{"formula": "ilmenite-type magnesium metagermanate", "sg": "R-3, No. 148", "case": "at 1.5 GPa", "xc": "PBEsol", "volume per atom [A^3/atom]": 9.7, "measured": "MgGeO3 (R-3) at ambient pressure: volume 9.67 Å³/atom (diffraction)"}
{"formula": "MnFeCr4O8", "sg": "Imm2, No. 44", "xc": "PBE+U", "net spin moment [μB/atom]": 0.07}
{"formula": "ZnSiO3", "sg": "Ibam", "case": "+1% uniaxial strain along [010]", "xc": "LDA", "CBM effective mass [m_e]": 0.45}
{"formula": "α-rhodium(III) oxide", "case": "+1.5% biaxial strain in the (10-10) plane", "xc": "MACE-MPA-0+D3(BJ) (machine-learned potential)", "strain energy [meV atom⁻¹]": 4.372, "average in-plane stress (tensile positive) [GPa]": 4.276}